Crystal & Symmetry & Case & Functional & Remark & Result & experiment \\
\hline
(11-20)-oriented rhombohedral GaAlO3 surface & R-3 & 9.9 Å thick layer & PBE+D3(BJ) & - & EA 5.0 eV & - \\
(11-20)-oriented hexagonal Li3Sb surface & P63/mmc & 6.8 Å thick layer & LDA & - & EA 3.5 eV & Li3Sb (hexagonal, P63/mmc): electron affinity = 2.9 eV (n-type) \\
(11-20)-oriented wurtzite InN surface & - & 7.1 Å thick layer & PBE+D4 & - & theoretical band gap 0.6 eV & bulk InN (P63mc): band gap = 0.7 eV (approximate) \\
HfSiSe & P4/nmm & neutral Se vacancy, 24-atom cell, from the pure elements & PBEsol & doubtful: it includes the strain energy of another functional's geometry & formation energy 4.0 eV & - \\
hexagonal BaInBO3F2 & P-62c & neutral vacant Ba site (Va_{Ba}), 48-site supercell & r2SCAN & - & theoretical maximum bandgap in the neighbourhood of the Fermi energy 4.220 eV; theoretical energy separation between the highest filled and lowest empty states 0.000 eV & - \\
rhombohedral ScInO3 & R32 & - & MACE-MPA-0 (machine-learned potential) & - & incompressibility 160 GPa & - \\
tetragonal Cu3SbSe4 & I-42m & - & r2SCAN & - & volume per atom 23 Å3/atom & volume = 22.59 Å³/atom (diffraction) \\
trigonal Sr2MgH6 & P-3m1 & - & PBE0@PBE & - & theoretical minimum vertical band gap 4.859 eV & - \\
2H-WTe2 & - & sheet, N = 2 layers & LDA & - & cleaving energy 0.2 J/m^2 & - \\
Ba2SnPbO6 & I4/m & (100) surface, 11.8 Å film & PBEsol & - & E_surf 1.0 J/m^2 & - \\
(001)-oriented tetragonal NaLuO2 surface & I41/amd & 7.5 Å thick layer & PBE & - & E_surf 0.8 J/m^2 & - \\
(11-20)-oriented trigonal La3YO6 surface & P3m1 & 3.8 Å thick layer & SevenNet-0+D3(BJ) (machine-learned potential) & - & E_surf 1.1 J/m^2 & - \\
(010)-oriented orthorhombic FeSb2 surface & Pnnm & 13.0 Å thick layer & PBE & - & E_surf 0.9 J/m^2 & - \\
6H-ZnS & - & neutral vacant S site (Va_{S}) (site 2 of 3), in the zinc-rich limit, using a cell of 36 atoms & PET-OMAD-S (machine-learned potential) & - & formation energy 2.0 eV & - \\
Sb4Se3Te3 & Pm & sheet, 2 layers & PBEsol+D3 & doubtful & EA 4.7 eV & - \\
monoclinic Zr6Co4GeSi5 & Cm & vanadium on the Zr site (site 5 of 6), doped with 16.7% vanadium & PBEsol & - & D(E) averaged from about 0.4 eV below to about 0.4 eV above EF 0.718 states/eV per atom & - \\